First-principles data

Compound & Symmetry & Case & Functional & Atomic volume [Å^3/atom] & lab value \\
\hline
RbKPbSnBr₂Cl₄ & P2₁/m, monoclinic & - & r²SCAN+rVV10 & 29.9 & - \\
Hg₂Cd₆ZnTe₃Se₆ & Imm2, orthorhombic & - & r²SCAN+rVV10 & 29.7 & - \\
GeAs & C2/c & - & DFT (r2SCAN) & 26.2 & - \\
LiTl₁₁Pa₄F₃₂ & P1, triclinic & - & PBE0 & 19.4 & - \\
Lu6Ir7Ga16 & Fm-3m & - & DFT (r2SCAN) & 16.8 & - \\
Mg₂FeRu₃Os₂Si₈ & P1̄, triclinic & - & r²SCAN+rVV10 & 13.7 & - \\
CsBa₄Nb₁₃O₂₂ & I4mm, tetragonal & - & DFT (r2SCAN) & 13.9 & - \\
CaTa₂F₁₂ & R3̄, rhombohedral & - & r²SCAN+rVV10 & 14.2 & - \\
Re₂GeSi₂ & I4/mmm, tetragonal & without spin polarization & DFT (r2SCAN) & 13.5 & - \\
Ho₂CrO₆ & C2/c, monoclinic & - & DFT (r2SCAN) & 12.0 & - \\
LiLaNi & Pnma, orthorhombic & - & DFT (PBEsol) & 19.6 & - \\
FeAsO₃ & R3̄, rhombohedral & - & r²SCAN+U & 14.2 & - \\
Nb₂O₃ & R3̄, rhombohedral & - & DFT (r2SCAN) & 13.7 & - \\
sulvanite-type Cu₃NbTe₄ & - & - & r²SCAN+rVV10 & 25.7 & - \\
PbSn₂I₆ & P3̄1m, trigonal & - & hybrid DFT (HSE06) & 46.6 & - \\
HfTa2O7 & C2/c & - & DFT (r2SCAN) & 12.2 & - \\
ilmenite CdTiO3 & R-3 & - & r²SCAN+U+rVV10 & 11.7 & volume = 11.85 Å³/atom (diffraction) \\
InTi8Sn7F48 & Cmmm & - & DFT (r2SCAN) & 18.8 & - \\
Al₂OTe₂ & P3̄m1, trigonal & - & r²SCAN+rVV10 & 27.2 & - \\
ScZrC₂ & R3̄m, rhombohedral & - & DFT (r2SCAN) & 13.0 & - \\
Ag₄AuGa₃(SO₄)₈ & C2/m, monoclinic & - & DFT (r2SCAN) & 12.6 & - \\
GeSi14C15 & Cm & - & r²SCAN+rVV10 & 10.4 & - \\
β-Gd₂B₄O₉ & - & - & DFT (r2SCAN) & 9.4 & - \\
AlSiS₃ & P1̄, triclinic & - & optB86b-vdW & 22.0 & - \\
Pd2SnGe & P21/m & - & DFT (r2SCAN) & 17.9 & - \\
RuPdZn₆ & Fm3̄m, cubic & - & DFT (r2SCAN) & 13.6 & - \\
ScMo₃ & P4/nmm, tetragonal & - & DFT (r2SCAN) & 17.5 & - \\
Cd(OH)Cl & P3̄m1, trigonal & - & HSE06+D3 & 15.0 & Cd(OH)Cl (P63mc): volume = 14.87 Å³/atom (diffraction) \\
La₁₁AgAl₆B₆₀ & P4/mmm, tetragonal & - & DFT (PBEsol) & 11.0 & - \\
Ta₃SbSe₆ & P6₃22, hexagonal & - & r²SCAN+rVV10 & 22.6 & - \\
CuPdVO₆ & P4̄2₁m, tetragonal & - & DFT (r2SCAN) & 10.0 & - \\
LiCu₂PS₄ & Pnma, orthorhombic & - & HSE06+D3 & 17.7 & - \\